DFT results

We ran MACE-MPA-0+D3(BJ) (machine-learned potential) on Ge1 Li1 N1 O1 (space group Pmmn) and found that its K_0 is 142 GPa. We ran AM05 on Co1 Ga1 Os1 Ti1 (space group F4̄3m) and found that its DOS near E_F (about ±0.2 eV) is 0.253 states/eV per atom and its average Fermi velocity is 2.213 10⁵ m/s. We ran PBEsol on B1 In3 N4 (space group P4̄3m) (at 6 GPa) and found that its average volume per atom is 12.0 Å^3/atom. We ran PET-MAD-S 1.6+D3(BJ) (machine-learned potential) on At4 La4 O1 Se3 (space group Cm) and found that its average volume per atom is 36.7 Å^3/atom. When ordered Ga₀.₇₅Al₀.₂₅N (space group I4̄2m) (+2.4% biaxial strain in the (001) plane, other dimensions held) is calculated with PET-MAD-S 1.6 (machine-learned potential), the E(ε) − E(0) is 16.52 meV/atom and the mean biaxial stress (tension positive) is 9.450 GPa. We ran HSE06 on Mo1 Zr1 (space group P4/nmm) (remark: doubtful) and found that its average Fermi velocity is 4.362 10⁵ m/s. We ran PET-MAD-S 1.6 (machine-learned potential) on B4N3P (space group Cm) and found that its polycrystalline shear modulus in the Voigt-Reuss-Hill approximation is 251.0 GPa, its aggregate Young's modulus Y (VRH) is 576.9 GPa, its Poisson's ratio (Voigt–Reuss–Hill average) is 0.149, its estimated Vickers hardness (empirical correlation) is 37.90 GPa, its longitudinal sound velocity v_l (polycrystalline) is 13.56 km s⁻¹ and its polycrystalline transverse sound velocity is 8.706 km s⁻¹. When HfTaNbC3 (space group I4mm) is calculated with MS-PBEl, the DOS near E_F (about ±0.2 eV) is 0.303 states/eV per atom. When chalcopyrite BeGeN₂ (+1.6% biaxial strain in the (100) plane) is calculated with PBEsol, the average volume per atom is 9.5 Å^3/atom. When HfNbN2 (space group Pmmn) is calculated with PBEsol, the enthalpy of formation is -1.53 eV atom⁻¹. We ran r2SCAN on Ag1 O2 Rb1 (space group C2/c) and found that its total (electronic + ionic) dielectric constant is 6.2. When LiYRhBi (space group F-43m) is calculated with PET-MAD-S 1.6 (machine-learned potential), the polycrystalline shear modulus in the Voigt-Reuss-Hill approximation is 31.81 GPa, the aggregate Young's modulus Y (VRH) is 84.84 GPa, the C11 is 108.4 GPa, the C12 is 73.10 GPa, the C44 is 47.21 GPa and the Poisson's ratio (Voigt–Reuss–Hill average) is 0.333. When Fe1 Ni1 Si2 Zr1 (space group I4̄m2) is calculated with HSE06, the DOS near E_F (about ±0.2 eV) is 0.313 states/eV per atom, the polycrystalline shear modulus in the Voigt-Reuss-Hill approximation is 125.6 GPa, the aggregate Young's modulus Y (VRH) is 310.7 GPa, the C11 is 342.6 GPa, the C12 is 129.2 GPa and the C13 is 118.0 GPa. When chalcopyrite Ga₀.₅Al₀.₅N (+1.6% biaxial strain in the (100) plane) is calculated with r2SCAN, the E(ε) − E(0) is 4.665 meV/atom and the mean biaxial stress (tension positive) is 4.330 GPa. When Pd1 Ru1 Si1 (space group P4/nmm) is calculated with r2SCAN, the DOS near E_F (about ±0.4 eV) is 0.888 states/eV per atom and the maximum zone-centre vibrational frequency of the computational cell is 421.3 cm⁻¹. When V (space group Im3̄m) (-1.5% uniaxial strain along [111]) is calculated with AM05, the average volume per atom is 12.9 Å^3/atom. In the lab, unstrained V (Im-3m) shows a volume of 13.89 Å³/atom (diffraction). We ran SOGGA11 on Cu1 Mg1 Sc1 Sn1 (space group F4̄3m) and found that its polycrystalline shear modulus in the Voigt-Reuss-Hill approximation is 22.85 GPa, its aggregate Young's modulus Y (VRH) is 61.02 GPa, its C11 is 80.82 GPa, its C12 is 52.26 GPa, its C44 is 31.30 GPa and its isotropically averaged Drude plasma energy is 3.593 eV. We ran r²SCAN+rVV10 on Sc2 Te3 (space group C2/c) (at 4 GPa) and found that its calculated band gap is 0.00 eV. When Cl6 Li1 Rb1 Te1 (space group P312) is calculated with r²SCAN+D3(BJ), the total (electronic + ionic) dielectric constant is 8.4. When Al1 As2 Ga4 N3 (space group P1) is calculated with r2SCAN (remark: doubtful), the average electronic part of the relative permittivity is 8.387 and the polarization-averaged long-wavelength refractive index is 2.896. We ran PBE0+SOC on Ba1 O3 (space group Aea2) (at 2.5 GPa) and found that its lowest optical-branch frequency at the BZ center (negative for an imaginary mode) is 45.77 cm⁻¹. We ran PBEsol+D3(BJ) on orthorhombic SiS₂ (remark: doubtful: it relaxed to a cell whose proportions differ from the given one's by over 8%) and found that its calculated band gap is 2.37 eV. When Ag1 Cu1 Hf1 (space group P4/nmm) is calculated with PET-OMat-S (machine-learned potential) (remark: without LO-TO splitting), the ω_max(Γ) is 186 cm⁻¹. We ran r2SCAN on C2 In1 Nb4 P1 (space group P6̄m2) and found that its theoretical density is 7.595 g/cm^3, its mean nearest-neighbour (NN) spacing is 2.350 Å, its unit cell dimension a is 3.249 Å, its cell length c is 12.95 Å and its average In-site bond length (6 nearest neighbors) is 3.049 Å. When As1 Rb1 Zn1 (space group P6̄m2) is calculated with TASK, the electron effective mass m* is 0.11 m₀. When Ba2BiNbO6 (space group C2/m) is calculated with PBEsol, the lowest optical-branch frequency at the BZ center (negative for an imaginary mode) is 61.33 cm⁻¹, the average electronic part of the relative permittivity is 6.061 and the polarization-averaged long-wavelength refractive index is 2.462. We ran r2SCAN on InZn (space group Pmmn) (remark: doubtful: it relaxed to a cell whose proportions differ from the given one's by over 8%) and found that its DOS near E_F (about ±0.2 eV) is 0.319 states/eV per atom, its average Fermi velocity is 12.44 10⁵ m/s, its isotropically averaged Drude plasma energy is 10.14 eV and its ρ × λ (directional average) is 7.801 10⁻¹⁶ Ω m². When B2 IrAl (-2.25% uniaxial strain along [001]) is calculated with HSE06, the average volume per atom is 13.1 Å^3/atom. When Hf2 In1 Mo1 (space group Cmmm) is calculated with LAK, the DOS near E_F (about ±0.4 eV) is 0.482 states/eV per atom. When La4 O4 Se3 (space group Amm2) (-2.4% biaxial strain in the (010) plane, other dimensions held) is calculated with AM05, the E(ε) − E(0) is 14.48 meV/atom and the mean biaxial stress (tension positive) is -4.788 GPa. We ran PET-OMAD-S (machine-learned potential) on Ba1 Pb1 S2 (space group Pm) and found that its lowest optical-branch frequency at the BZ center (negative for an imaginary mode) is 47.62 cm⁻¹. When ordered Ge₀.₂Si₀.₈C (space group R3m) (on the lattice of SnSi4C5) is calculated with r2SCAN, the mean nearest-neighbour (NN) spacing is 1.937 Å and the average Ge-site bond length (4 nearest neighbors) is 1.991 Å.